1. CsHf4Zr2N7 (R-3m): r2SCAN compression modulus 182 GPa
2. KNaZn2P2 (P-3m1): r²SCAN+rVV10 compression modulus 45 GPa
3. Th2O2S (P-3m1): r2SCAN compression modulus 149 GPa
4. Li2Ni5O6 (P-3m1): r²SCAN+U+rVV10 compression modulus 146 GPa
5. Y-124 (Ba2YCu4O8): r2SCAN compression modulus 118 GPa; vs lab value: bulk modulus 108.4 GPa (powder, synchrotron X-ray diffraction in helium at room temperature)
6. Zr10Rh9Bi10 (C222): r2SCAN compression modulus 127 GPa
7. MgBe12C5N2 (I-4m2): r²SCAN+rVV10 compression modulus 194 GPa
8. Li2Ni2Ga3 (R-3m): r2SCAN compression modulus 66 GPa
9. Na2CdGeO4 (I-42m): r2SCAN compression modulus 80 GPa
10. TbGa3 (Pm-3m): r2SCAN compression modulus 74 GPa
11. VO2F (P212121): r²SCAN+rVV10 compression modulus 41 GPa
12. La5Bi2O12 (C2/m): r²SCAN+rVV10 compression modulus 125 GPa
13. Zr36Cd18N19 (P3m1): r2SCAN compression modulus 128 GPa
14. AuPO4 (P4/n): r²SCAN+D4 compression modulus 35 GPa
15. Zn11Fe6Ti6O32 (C2/m): r²SCAN+U compression modulus 171 GPa
16. SrHfSb2 (R-3m): r2SCAN compression modulus 57 GPa